{"formula": "inverse spinel NiFe₂O₄", "sg": "Imma", "experiment": "NiFe2O4 (inverse spinel, Fd-3m): ordered moment = 2.22 μB (for Ni, octahedral B site, neutron diffraction)", "xc": "r²SCAN", "Ni spin magnetic moment ms [μB]": 1.56}
{"formula": "Li3NiCoMnO6", "sg": "C2", "xc": "r2SCAN+rVV10", "Ni spin magnetic moment ms [μB]": 1.60, "Mn spin magnetic moment ms [μB]": 2.53}
{"formula": "O'3-NaNiO₂", "experiment": "ordered moment = 1 μB (monoclinic Jahn-Teller distorted layered structure, powder, for Ni, neutron diffraction)", "xc": "vdW-DF2", "Ni spin magnetic moment ms [μB]": 0.72}
{"formula": "full-Heusler Ni₂TiIn", "xc": "vdW-DF2", "Ni spin magnetic moment ms [μB]": 0.00, "Ti spin magnetic moment ms [μB]": 0.00}